DFT results

When a sheet of TaW2S3Se3 in Cm (3 layers) is calculated with HSE06+D3(BJ), the calculated energy gap is 0.0 eV. When a Li substitutional on Zn (Li(Zn)) (next to 1 S and 3 Se) in MgZnSSe in #8 (1 out of 8) is calculated with r2SCAN+D3(BJ), the substitution energy E_sub is 0.6 eV. When Ba3Y4O9 in #146 is calculated with DFT-LDA, the calculated max. energy gap near EF is 3.388 eV and the calculated highest occupied to lowest unoccupied eigenvalue gap is 3.388 eV. In experiments on it, the band gap is 5.59 eV (powder, diffuse reflectance). When a neutral H interstitial (H(i)) in ordered Hf4.5Ti0.5In in #123 (relative to the pure elements, supercell of 24 atoms) is calculated with r²SCAN, the E_f is -0.7 eV. We ran HSEsol on a (10-10) slab of GdAgSi in #189 (slab thickness = 12.1 Å) and found that its net magnetic moment μ is 2.3 μB/atom. When La2Pt2Au in #127 is calculated with r²SCAN (remark: doubtful), the D(E) averaged from about 0.2 eV below to about 0.2 eV above EF is 0.510 states/eV per atom. When Y2Fe3Si in #194 is calculated with r²SCAN (remark: doubtful), the isotropic shear modulus μ (Hill approximation) is 54.41 GPa, the isotropic Young's modulus in the Voigt–Reuss–Hill (VRH) scheme is 137.0 GPa, the second-order elastic constant C11 is 169.5 GPa, the second-order elastic constant C12 is 72.52 GPa, the second-order elastic constant C13 is 47.01 GPa and the second-order elastic constant C33 is 180.8 GPa. We ran GGA-PBEsol on a C substitutional on N (C(N)) (site 1 of 4) in ordered Sc0.125In0.875N in #12 (1 out of 16) (remark: doubtful) and found that its total spin magnetic moment of the cell is 0.225 Bohr magnetons and its largest on-site spin moment is 0.065 Bohr magnetons. When a (100) slab of RbCl3 in #2 (slab thickness = 11.0 Å) is calculated with HSE12s, the valence band maximum below the vacuum level is 8.0 eV. When a sheet of TaSn2PtSe8 in Pm (2 layers) is calculated with HISS+SOC, the calculated energy gap is 0.0 eV. We ran PET-OMat-S (machine-learned potential) on SrTaIr2Al in I-4m2 and found that its mean atomic volume is 20 Å³/atom. When a (100) slab of Cs2AuH5 in #107 (slab thickness = 6.2 Å) is calculated with HSEsol, the EA is 1.0 eV. When a neutral vacant Se site (Va(Se)) (site 1 of 3) in Hf2Ta2S5Se3 in #156 (36 atoms/cell) is calculated with optB88-vdW (remark: doubtful: the cell's symmetry or starting geometry may have kept it from a lower structure), the D(E) averaged from about 0.4 eV below to about 0.4 eV above EF is 0.490 states/eV per atom. We ran GGA-PBEsol on the (001) surface of EuH2 in Pnma (13.8 Å film) and found that its EA is 2.0 eV. When the (110) surface of Zr2AgIn in P4/mmm (6.6 Å film) is calculated with HISS, the D(E) averaged from about 0.2 eV below to about 0.2 eV above EF is 0.614 states/eV per atom. We ran HSE on the (100) surface of BaIrSnGe in P4/nmm (10.5 Å film) and found that its workfunction is 2.9 eV.